Computed values

r2SCAN meta-GGA predicts that magnesium orthotitanate [C2/m] (at the lattice parameters of Mg2HfO4) has a calculated minimum direct band gap of 2.939 eV.
DFT (PBEsol) predicts that LaCo2As2 [Fmmm] has a mean atomic volume of 16.6 Å^3/atom. Experimentally, LaCo2As2 (I4/mmm) has a volume of 17.21 Å³/atom (298 K, diffraction).
r2SCAN meta-GGA predicts that YFe2SiP [I4mm] has a minimum optical phonon frequency ω_min at the Γ point (imaginary modes negative) of 178.8 cm-1.
r2SCAN meta-GGA predicts that YLuO3 [Pnma] (+4.5% biaxial strain in the (001) plane) (remark: without LO-TO splitting) has a maximum zone-center phonon frequency (no LO-TO splitting) of 622 cm-1.
r2SCAN+D3(BJ) predicts that monoclinic GaTe [C2/m] (+1.5% uniaxial strain along [010]) (remark: without LO-TO splitting) has a maximum zone-center phonon frequency (no LO-TO splitting) of 284 cm-1. Experiment gives unstrained GaTe (monoclinic layered, C2/m) a highest zone-centre phonon of 280 cm⁻¹ (300 K, Raman spectroscopy).
r2SCAN meta-GGA gives germanium carbide [R-3m] (-1.5% equibiaxial strain in (10-10)) a calculated E_gap of 0.66 eV.
PET-OMat-S+D3(BJ) (machine-learned potential) gives ScAgSe2 [C2/m] an E_f of -1.07 eV/atom.
HSE06 hybrid DFT gives AgSbSe3 [Cmcm] a calculated E_gap of 0.00 eV.
DFT (PBEsol) gives CsK3Au2Bi2 [Pm] an E_f of -0.39 eV/atom.
DFT (PBEsol) gives Ca2ThS4 [Cmmm] a mean atomic volume of 26.6 Å^3/atom.
PET-MAD-S 1.6 (machine-learned potential) gives Fr2Li3Cl5 [C2/m] a minimum optical phonon frequency ω_min at the Γ point (imaginary modes negative) of 36.32 cm-1.
DFT (PBEsol) predicts that L12 Ni3Co [Pm-3m] (+2.4% biaxial strain in the (001) plane) has a minimum optical phonon frequency ω_min at the Γ point (imaginary modes negative) of 177.3 cm-1.